DFT results

Within rVV10, HFeO2 in #1 is found to have a volume per atom of 9 A^3/atom. Measurements on HFeO2 (Cmc21) find a volume of 9.32 Å³/atom (diffraction).
Within r2SCAN+D3(BJ)-ATM+SOC, RbKLiRhH6 in P3m1 is found to have a volume per atom of 14 A^3/atom.
Fe3Al in Fm-3m (-1% biaxial strain in the (001) plane) was studied in SevenNet-0 (machine-learned potential) (remark: without LO-TO splitting), where its top zone-centre optical mode equals 341 cm⁻¹.
Within PBEsol, Lu2C3N6 in #167 (remark: without LO-TO splitting) is found to have a top zone-centre optical mode of 2245 cm⁻¹. In experiments on Lu2C3N6 (R-3c), the highest zone-centre phonon is 2080 cm⁻¹ (infrared).
Zr3AlC in #221 was studied in LDA, where its DOS within ~0.2 eV of E_F equals 0.443 states/eV per atom, its isotropic shear modulus μ (Hill approximation) equals 87.38 GPa, its E_VRH equals 219.7 GPa, its C11 equals 310.9 GPa, its C12 equals 70.84 GPa and its C44 equals 70.51 GPa.
Within HISS, Ba2IrZnN in #123 (-1% [110] uniaxial strain) is found to have a DOS within ~0.2 eV of E_F of 0.416 states/eV per atom, an energy difference ΔE with respect to the unstrained lattice of 0.220 meV/atom and a σ_uniaxial (tensile > 0) of -0.360 GPa.
stannite Cu2HgGeS4 in #121 (under biaxial strain of +1% in the (110) plane, other dimensions fixed) was studied in r2SCAN, where its average nearest-neighbor distance ⟨d_NN⟩ equals 2.317 angstrom, its distance from mercury to the closest atom in its first coordination shell equals 2.581 angstrom and its longest Hg–X distance (X = first-shell neighbor) equals 2.586 angstrom.
HgZnPb2Bi4 in #82 (at the lattice parameters of HgZnSn2Bi4) was studied in PBEsol+D3(BJ), where its DOS within ~0.2 eV of E_F equals 0.227 states/eV per atom.
NaMnSb in P4/nmm (-1.5% uniaxial strain along [100]) was studied in LDA, where its net magnetization equals 0.0 Bohr magnetons per atom.
Within r2SCAN, K2NiF4-type Ba2ZrO4 (pressurized to 9 GPa) is found to have a volume per atom of 16 A^3/atom. Experiment gives Ba2ZrO4 (I4/mmm) at ambient pressure a volume of 17.16 Å³/atom (diffraction).
Sc2PSe in P4/mmm was studied in r2SCAN, where its formation energy per atom equals -1.8 eV per atom.
Within HSEsol, ordered V3Mo0.5W1.5 in #38 is found to have a DOS within ~0.4 eV of E_F of 0.807 states/eV per atom and an enthalpy of mixing ΔH_mix from the I4/mmm end members V3W2 and V3Mo2 of 1.700 meV/atom.
Within r2SCAN+D3(BJ), NbPtMo2S8 in #187 is found to have a C33 of 50.19 GPa, a C44 of 11.94 GPa and a Poisson's ratio (Voigt–Reuss–Hill average) of 0.276.
Within PBEsol, AgTlSnCl3F3 in #1 is found to have a conduction-band effective mass of 1.22 m_e.
Within PET-MAD-S 1.6 (machine-learned potential), HfZn3Ga3 in R-3m is found to have a lowest Γ-point phonon frequency excluding acoustic modes (imaginary reported as negative) of 25.35 cm⁻¹.
BaSbAuTe3 in #11 was studied in HSE06, where its computed minimum direct energy gap equals 0.974 eV.
Within HISS, Ta3Cr in #71 is found to have a computed energy gap of 0.0 eV.
Within AM05, Ti2TaSn in #40 (remark: doubtful: it includes the strain energy of another functional's geometry) is found to have a formation energy per atom of -0.2 eV per atom.
Within PBEsol, PdCuAl2 in Fm-3m is found to have a volume per atom of 14 A^3/atom.
Within PBEsol, CuGaSn in #129 is found to have a ρλ along the c-axis of 11.72 10⁻¹⁶ Ω m².
V5Al in #65 was studied in HISS, where its volume per atom equals 13 A^3/atom.
Within HSE06+D3, GaPSe4 in #112 is found to have an a-axis length of 6.091 angstrom, a c lattice constant of 9.305 angstrom, a ρ of 4.007 g/cm³, an average nearest-neighbor distance ⟨d_NN⟩ of 2.251 angstrom, a distance from selenium to the closest atom in its first coordination shell of 2.219 angstrom and a longest Se–X distance (X = first-shell neighbor) of 2.409 angstrom.
Ba2CdH6 in P-3m1 was studied in DD-PBE0, where its computed minimum direct energy gap equals 2.775 eV.
Within PBEsol, Ta10NiPt in #12 is found to have a formation energy per atom of -0.1 eV per atom.
Within PBEsol, Mg3Sc2Fe in P4/mmm is found to have a B_0 of 56 GPa.
Within MN15-L, SrSnTe2 in #8 is found to have a hole eff. mass (directional harmonic avg.) of 0.186 m_e.
RbNa2H3 in #71 was studied in RPA@r2SCAN, where its formation energy per atom equals -0.3 eV per atom.
YScCdAg in #99 was studied in r2SCAN, where its volume per atom equals 23 A^3/atom.
Within HISS, Ta2W3Mo4 in #164 (remark: doubtful) is found to have a DOS within ~0.2 eV of E_F of 0.271 states/eV per atom.
Au2HgGeTe4 in #121 (at the lattice parameters of Au2HgSiTe4) was studied in HSE06, where its DOS within ~0.2 eV of E_F equals 0.028 states/eV per atom.
Within HSE06, YNiInSi2 in #119 is found to have a B_0 of 107 GPa.
Within PET-OMAD-S (machine-learned potential), Be2SnSiP4 in #82 (remark: without LO-TO splitting) is found to have a top zone-centre optical mode of 617 cm⁻¹.